DFT (PBE) gives Al_{Sn} (site 2 of 2) in TiSn3O8 [#71] (dopant: Al, 16.7%) a lattice constant a of 6.271 Å, a lattice constant b of 6.689 Å, a lattice constant c of 6.727 Å, a mean distance from the doped site to its 6 nearest neighbours of 1.976 Å and a change in volume per atom of -2.892 %. DFT (PBEsol) gives Ga_{Zn} in ZnAl2O4 [#141] (1-in-4 replacement) a lattice constant a of 5.759 Å, a lattice constant c of 8.137 Å, a mean distance from the doped site to its 4 nearest neighbours of 1.970 Å and a change in volume per atom of 1.647 %. DFT (PBEsol) predicts that Ga3P2Sb [P3m1] has a lattice constant a of 3.989 Å and a lattice constant c of 19.79 Å. DFT (PBEsol) gives MgCdTe2 [#160] a lattice constant a of 4.568 Å, a lattice constant c of 22.30 Å, a density of 4.845 g/cm³, a mean distance to the nearest neighbour of 2.790 Å and a shortest distance between two atoms of 2.784 Å. DFT-LDA gives Ga_{Sn} in a sheet of SnSb2Te4 (1-in-4 replacement) a lattice constant a of 4.241 Å, a height between the outermost atoms of 10.97 Å, a mean distance from the doped site to its 6 nearest neighbours of 2.971 Å and a change in area per atom of -1.059 %. DFT (PBE) predicts that Ge_{Si} in SiC7 [#111] (doped at 1 in 4, biaxially strained by -1% in the (001) plane) has a lattice constant a of 3.773 Å, a lattice constant c of 3.846 Å, a mean distance from the doped site to its 4 nearest neighbours of 1.805 Å and a change in volume per atom of 0.498 %. DFT (PBEsol) predicts that Pd substituting for Ag in Ag [Fm-3m] (1 in 27) has a lattice constant a of 4.041 Å, a mean distance from the doped site to its 12 nearest neighbours of 2.845 Å and a change in volume per atom of -0.633 %. r2SCAN+D3(BJ) gives Sb_{Se} (site 1 of 4) in NbWMo2Se8 [#25] (1-in-16 replacement) a lattice constant a of 3.321 Å, a lattice constant b of 13.15 Å, a lattice constant c of 5.779 Å, a mean distance from the doped site to its 3 nearest neighbours of 2.831 Å and a change in volume per atom of 1.112 %. DFT (PBEsol) predicts that Na4BrCl3 [#221] has a lattice constant a of 5.683 Å. DFT (PBEsol) gives B_{Si} (next to 1 Ge and 3 Sn) in Sn3Ge9Si4 [#156] (dopant: B, 8.33%) a lattice constant a of 4.043 Å, a lattice constant c of 26.79 Å, a mean distance from the doped site to its 4 nearest neighbours of 2.216 Å and a change in volume per atom of -1.977 %. DFT (PBEsol) gives ScAgGe [#189] a lattice constant a of 6.813 Å and a lattice constant c of 3.997 Å. As measured, it has a = 6.865 Å (Guinier powder X-ray diffraction). DFT (PBEsol) gives Fe3NiO4 [Pmmm] (under +1% of biaxial strain in the (001) plane ({110} on the underlying cubic axes)) a lattice constant a of 3.035 Å, a lattice constant b of 4.272 Å and a lattice constant c of 5.869 Å. DFT (r2SCAN) gives CsCNS [#62] a lattice constant a of 8.040 Å, a lattice constant b of 6.301 Å, a lattice constant c of 8.412 Å, a density of 2.977 g/cm³, a mean distance to the nearest neighbour of 1.793 Å and a shortest distance between two atoms of 1.185 Å. As measured, it has a = 7.978, b = 6.332, c = 8.332 Å (diffraction, on the paper's own axes) and a density of 2.98 g/cm³ (orthorhombic). DFT (r2SCAN) predicts that SiGeC2 [#115] has a lattice constant a of 3.157 Å and a lattice constant c of 8.916 Å. DFT (PBE) predicts that F_{O} (next to 3 Mg and 1 Zn) in MgZnO2 [#160] (7.14% F doping, in-plane biaxial strain of +3%, (0001) orientation (pseudocubic {111})) has a lattice constant a of 3.369 Å, a lattice constant c of 15.78 Å, a mean distance from the doped site to its 4 nearest neighbours of 2.211 Å and a change in volume per atom of 1.240 %. DFT (PBE) predicts that HfZrNbN3 [#44] has a lattice constant a of 3.199 Å, a lattice constant b of 4.503 Å, a lattice constant c of 9.645 Å, a density of 9.671 g/cm³, a mean distance to the nearest neighbour of 2.237 Å and a shortest distance between two atoms of 2.212 Å.